Computed values

| Formula | Space group | System | Theory | Remark | Result | experiment |
|---|---|---|---|---|---|---|
| ZnSiO3 | R32, rhombohedral | - | WC | - | calculated lowest direct bandgap 3.751 eV | - |
| LaGaGe | I41md | - | AM05 | - | formation energy -0.79 eV/atom | - |
| VPBr | - | 2D slab, +1% biaxial strain in its plane | MACE-MPA-0 (machine-learned potential) | - | total energy per atom referenced to zero strain 1.351 meV atom⁻¹; mean in-plane stress (σxx + σyy)/2 (negative in compression) 0.650 N/m | - |
| CoSBr | Pmmn, orthorhombic | - | GGA-PBEsol | doubtful: it includes the strain energy of another functional's geometry | formation energy -0.56 eV/atom | - |
| Sr2HfZrO6 | Amm2 | - | GGA-PBE | - | calculated lowest direct bandgap 3.873 eV | - |
| LiCuCl2 | Pmn2_1, orthorhombic | - | GGA-PBEsol | - | length of lattice vector a 3.806 Å; b 6.516 Å; length of lattice vector c 6.209 Å; volumetric mass density 3.050 g/cc; average nearest-neighbor distance ⟨dNN⟩ 2.301 Å | - |
| In3GaP4 | Cm, monoclinic | +1.5% biaxial strain in the (001) plane, other dimensions held | r²SCAN | - | hole eff. mass (directional harmonic avg.) 0.187 m_e | - |
| Sn3Si5 | P3m1, trigonal | - | GFN1-xTB (tight binding) | - | cell volume per atom 25.2 A^3/atom | - |
| W3TaSi5 | Cm, monoclinic | - | r²SCAN | - | average Ta-site bond length (10 nearest neighbors) 2.753 Å | - |
| SbTaO4 | Cmmm | - | GGA-PBEsol | - | formation energy -2.07 eV/atom | - |
| HgF2 | Fm-3m, cubic | - | MACE-MPA-0 (machine-learned potential) | - | cell volume per atom 15.2 A^3/atom | volume 14.17 Å³/atom (diffraction) |
| InGa3Sb4 | R3m, rhombohedral | at 4 GPa | HSE | - | calculated lowest direct bandgap 0.580 eV | Ga0.75In0.25Sb (alloy, F-43m) at ambient pressure: band gap 0.5 eV (polycrystal, 300 K, electrical and optical) |